Computed values

* cubic Mg2Si: PBEsol volume 21.1 Å³/atom; vs measured: volume 21.34 Å³/atom (diffraction)
* Hf2Ge (I4/mcm), at 6 GPa: SevenNet-0 (machine-learned potential) volume 18.7 Å³/atom
* GaBAs2 (R3m), -0.75% biaxial strain in the (0001) plane: PBE+D4 volume 17.9 Å³/atom
* beta-PbO2: r2SCAN volume 14.2 Å³/atom; vs measured: volume 13.88 Å³/atom (diffraction)
* MoRu3 (P-6m2): PBEsol volume 13.8 Å³/atom
* WMoIrAg (Pmm2): PBEsol volume 15.1 Å³/atom
* NaH (Fm-3m): PET-OMAD-S (machine-learned potential) volume 13.8 Å³/atom; vs measured: volume 14.53 Å³/atom (diffraction)
* 2H-SiC (P63mc), at 3 GPa: PBEsol volume 10.3 Å³/atom; vs measured: SiC (P63mc) at ambient pressure: volume 10.34 Å³/atom (diffraction)
* rock salt ScN: PBEsol volume 11.1 Å³/atom; vs measured: volume 11.39 Å³/atom (diffraction)
* In4Sb3As (P-43m): PBEsol volume 33.0 Å³/atom
* BaCd (Pm-3m): AM05 volume 35.3 Å³/atom
* B2 MgAg: PBEsol volume 17.7 Å³/atom; vs measured: volume 18.00 Å³/atom (diffraction)
* ZrTi2C3 (I4/mmm): PBEsol volume 10.9 Å³/atom
* Os (P63/mmc), +0.8% biaxial strain in the (0001) plane: SevenNet-0 (machine-learned potential) volume 14.4 Å³/atom; vs measured: unstrained Os (P63/mmc): volume 13.99 Å³/atom (diffraction)
* ZrHfC2 (P-6m2): PBEsol volume 12.4 Å³/atom
* hexagonal ReB2 (P63/mmc), at 8 GPa: r2SCAN volume 8.9 Å³/atom; vs measured: ReB2 (P63/mmc) at ambient pressure: volume 9.08 Å³/atom (diffraction)
* MgGeN2 (R3m), +2.4% biaxial strain in the (0001) plane: PBEsol volume 12.4 Å³/atom
* AlB2-type ScB2, at 15 GPa: PBEsol volume 9.2 Å³/atom; vs measured: ScB2 (P6/mmm) at ambient pressure: volume 10.08 Å³/atom (diffraction)
* perovskite KMgF3 (Pm-3m), +2.4% biaxial strain in the (001) plane: WC volume 13.2 Å³/atom; vs measured: unstrained KMgF3 (Pm-3m): volume 12.70 Å³/atom (diffraction)
* antifluorite Li2Se, -0.8% uniaxial strain along [001]: PBE volume 18.0 Å³/atom; vs measured: unstrained Li2Se (Fm-3m): volume 18.05 Å³/atom (diffraction)
* NbRuRhAl (P4mm): PET-OMat-S (machine-learned potential) volume 14.9 Å³/atom
* antiperovskite Ni3InN: LDA volume 10.8 Å³/atom
* antifluorite K2S, +1% uniaxial strain along [111]: PBE volume 34.9 Å³/atom; vs measured: unstrained K2S (Fm-3m): volume 33.65 Å³/atom (diffraction)
* L10 PdCd: SevenNet-0 (machine-learned potential) volume 17.6 Å³/atom; vs measured: volume 16.64 Å³/atom (diffraction)